According to PBE, a sheet of PtSeTe in P3m1 (2 layers) has an electronic DOS in a window of about ±0.2 eV centered on the Fermi energy of 0.346 states/eV per atom. At the PBEsol level, Cu2SSe3SnZn in Cm, No. 8 shows an a-axis lattice constant of 7.882 Å, a unit-cell parameter b of 7.939 Å and a c-axis length of 6.830 Å. According to PBE, the CN2Ti3 (10-10) surface in P-3m1, No. 164 (d_slab = 5.2 Å) has an electronic DOS in a window of about ±0.2 eV centered on the Fermi energy of 0.521 states/eV per atom. According to r²SCAN+rVV10, ordered AlTa0.5Nb0.5O4 in Cm, No. 8 has a formation energy from the elements of -2.94 eV/atom. According to PBEsol, a neutral Lu vacancy defect in B2 LuMg (Mg-rich environment, 32 atoms per supercell) (remark: doubtful: it includes the strain energy of another functional's geometry) has a formation energy E_f of 1.55 eV. At the PBE level, a sheet of α-germanium monoselenide (4 monolayers) shows an electron affinity χ of 3.69 eV. Measurements on GeSe (Pnma) find an electron affinity of 4.27 eV (ionisation energy less the band gap). At the r2SCAN level, the CN4Nb5 (110) surface in I4/m, No. 87 (d_slab = 19.7 Å) shows an electronic DOS in a window of about ±0.2 eV centered on the Fermi energy of 0.373 states/eV per atom. According to PBEsol, the tantalum(IV) oxide (110) surface in I41/amd, No. 141 (d_slab = 5.7 Å) has a surface formation energy of 2.11 J/m^2. According to PBEsol, CrO4Ti in Cmmm, No. 65 has a formation energy from the elements of -2.52 eV/atom. According to r2SCAN, the (11-20) surface of Y4AgHg2In in R-3m (7.8 Å film) has a theoretical band gap of 0.00 eV. According to optB88-vdW, the Ba2IrO4 (001) surface in I4/mmm, No. 139 (d_slab = 19.6 Å) (remark: doubtful: it includes the strain energy of another functional's geometry) has a surface formation energy of 0.56 J/m^2. At the PBE+D3(BJ) level, SbScSe2Te in R3m, No. 160 shows an a-axis lattice constant of 3.983 Å, a c-axis length of 28.63 Å, a density of 5.728 g/cm³, a ⟨dNN⟩ of 2.791 Å and an average interlayer spacing of 9.542 Å. At the LDA level, N-site C (next to 1 Al) in Al2InN2P in P3m1, No. 156 (site fraction 1/8) shows an electronic DOS in a window of about ±0.4 eV centered on the Fermi energy of 0.089 states/eV per atom. At the PBEsol level, AlO4ScZn in Imma, No. 74 shows a formation energy from the elements of -2.79 eV/atom. At the PBE level, the HfNTi (100) surface in Pmn21, No. 31 (d_slab = 6.3 Å) shows a surface formation energy of 2.37 J/m^2. According to HSE06, a neutral H interstitial in Al2As2InSb in Imm2, No. 44 (30 atoms per supercell) (remark: doubtful) has a net spin magnetisation per cell of 1 μ_B. According to HSE06@PBE, the beta-trisilicon tetranitride (0001) surface (d_slab = 7.3 Å) has an ionization energy of 6.68 eV. According to HSE06, ordered BaSe0.5S1.5 in P1, No. 1 has a theoretical band gap of 2.12 eV. According to LDA, a (001) film of Ti2Ag (about 12 Å thick, with Hf for the outermost Ti) has an electronic DOS in a window of about ±0.2 eV centered on the Fermi energy of 1.084 states/eV per atom. At the PBEsol level, the Au5Mn2 (100) surface in C2/m, No. 12 (d_slab = 4.5 Å) shows a work function φ of 4.72 eV. At the PBEsol level, the CuPt-type In0.5Ga0.5As (11-20) surface (d_slab = 8.3 Å) shows a theoretical band gap of 1.02 eV. Experimentally, In0.5Ga0.5As (alloy) has a band gap of 0.8 eV (polycrystal, 100 K, direct, n = 5e16 to 2.5e18 cm-3, photoconductivity). According to LAK, AlIn4As3Sb2 in Cm (remark: doubtful: it includes the strain energy of another functional's geometry) has a formation energy from the elements of -0.36 eV/atom. At the LDA level, the (10-10) surface of NiAs-type CrSb in P63/mmc (3.4 Å film) shows a work function φ of 4.91 eV. According to PBE+D3(BJ), the alpha-quartz silicon dioxide (0001) surface in P3221, No. 154 (d_slab = 16.3 Å) has an electron affinity χ of 4.10 eV. Experimentally, SiO2 (amorphous) has an electron affinity of 0.9 eV (300 K, approximate).